Simulation summary

SnSiN2O in Cc by GGA-PBEsol (remark: doubtful) => hole mass (harmonic mean over directions) 2.921 m_e
W2TeO9 in Cmmm, No. 65, at 5 GPa by GGA-PBE (remark: doubtful) => hole mass (harmonic mean over directions) 1.671 m_e
rhombohedral LaAlO3 in R-3c by PBE+D3(BJ) => hole mass (harmonic mean over directions) 1.652 m_e
SiO2 in P6222, +0.8% biaxial strain in the (10-10) plane by GGA-PBE (remark: doubtful) => hole mass (harmonic mean over directions) 2.815 m_e
3R-copper aluminum oxide by GGA-PBEsol (remark: doubtful) => hole mass (harmonic mean over directions) 2.252 m_e; vs expt.: hole mass 0.9 m_e (delafossite 3R, single crystal, in the basal plane, 300 K, ARPES)
ordered GeS0.25Se0.75 in Pm, No. 6, +1.2% biaxial strain in the (001) plane by DFT-LDA => hole mass (harmonic mean over directions) 0.505 m_e
SnGe4SeTe4 in Cm, No. 8, +2% biaxial strain in the (010) plane by r²SCAN => hole mass (harmonic mean over directions) 0.216 m_e, energy relative to the unstrained cell 4.151 meV/atom, mean in-plane stress, positive in tension 1.214 GPa
SnGeSiN4 in Pm, No. 6, +4.5% biaxial strain in the (100) plane by GGA-PBE => hole mass (harmonic mean over directions) 1.341 m_e, energy relative to the unstrained cell 43.32 meV/atom, mean in-plane stress, positive in tension 11.42 GPa
RbKH4N2 in Pm, No. 6, -0.75% uniaxial strain along [100] by r²SCAN (remark: doubtful) => hole mass (harmonic mean over directions) 1.770 m_e
Sc3AlO6 in Cm, No. 8 by GGA-PBE => hole mass (harmonic mean over directions) 2.357 m_e
Al3InN4 in Cm, +1.5% uniaxial strain along [010] by r²SCAN (remark: doubtful) => hole mass (harmonic mean over directions) 1.472 m_e
TiRuO3 in R3c, No. 161 by GGA-PBE => hole mass (harmonic mean over directions) 0.816 m_e
Pb2LuNbO6 in Fm-3m, No. 225 by PBE+rVV10L (remark: doubtful) => hole mass (harmonic mean over directions) 1.663 m_e
ZrMoO5 in Pm, No. 6 by GGA-PBEsol => hole mass (harmonic mean over directions) 1.820 m_e
Ca3PbF8 in P4/mmm, No. 123, +1.8% shear strain between [110] and [001] by r²SCAN => hole mass (harmonic mean over directions) 3.113 m_e, energy relative to the unstrained cell 0.447 meV/atom, shear stress 0.561 GPa
Sr3AlAs3 in Cmce, No. 64, -4.5% uniaxial strain along [100] by LAK => hole mass (harmonic mean over directions) 0.558 m_e
Ga5AlAs6 in Cm, No. 8, +1% biaxial strain in the (001) plane by r²SCAN => hole mass (harmonic mean over directions) 0.153 m_e, energy relative to the unstrained cell 1.901 meV/atom, mean in-plane stress, positive in tension 1.396 GPa
Pb4SSe2Te in Pm, No. 6 by MS2 => hole mass (harmonic mean over directions) 0.193 m_e
rock-salt CaSe in Fm-3m, at 0.5 GPa by DFT-LDA => hole mass (harmonic mean over directions) 0.370 m_e
ordered Na0.25Li1.75O in R-3m, No. 166 by GGA-PBE => hole mass (harmonic mean over directions) 3.247 m_e
BaPbSn2O6 in P4/mmm, No. 123 by DFT-LDA (remark: doubtful) => hole mass (harmonic mean over directions) 1.432 m_e
PbGa2O4 in Cc, No. 9, +1.5% biaxial strain in the (001) plane, other dimensions held by GGA-PBE (remark: doubtful) => hole mass (harmonic mean over directions) 2.916 m_e
Mg2Zn3O5 in Imm2, +1% uniaxial strain along [100] by GGA-PBEsol => hole mass (harmonic mean over directions) 1.226 m_e, energy relative to the unstrained cell 0.391 meV/atom, uniaxial stress, positive in tension 1.121 GPa
MgGeSn4O6 in P4mm, No. 99 by r²SCAN+rVV10 => hole mass (harmonic mean over directions) 1.667 m_e
Y2MgP2Br2 in R3m, No. 160 by DFT-LDA => hole mass (harmonic mean over directions) 1.580 m_e
ordered Ge0.5Si0.5O2 in Pmn21, No. 31 by DFT-LDA => hole mass (harmonic mean over directions) 1.268 m_e
CdZnW2O8 in P2, No. 3, +3% shear strain between [001] and [010] by GGA-PBE (remark: doubtful) => hole mass (harmonic mean over directions) 1.865 m_e
WMoS3Se in P3m1, No. 156, +2.4% biaxial strain in the (0001) plane by GGA-PBEsol => hole mass (harmonic mean over directions) 0.667 m_e
Ge4SnSiN8 in R3m, +1% biaxial strain in the (0001) plane, other dimensions held by GGA-PBEsol => hole mass (harmonic mean over directions) 0.730 m_e, energy relative to the unstrained cell 3.538 meV/atom, mean in-plane stress, positive in tension 5.739 GPa
ordered AlP0.5Sb0.5 in R3m, No. 160, at 4 GPa by r²SCAN => hole mass (harmonic mean over directions) 0.247 m_e
CsLiCdF4 in P4/mmm by GGA-PBE => hole mass (harmonic mean over directions) 1.633 m_e
15R-SiC in R3m, -0.5% biaxial strain in the (0001) plane by GGA-PBEsol => hole mass (harmonic mean over directions) 0.724 m_e, energy relative to the unstrained cell 0.975 meV/atom, mean in-plane stress, positive in tension -3.047 GPa; vs expt.: unstrained SiC (phase not stated): hole mass 1 m_e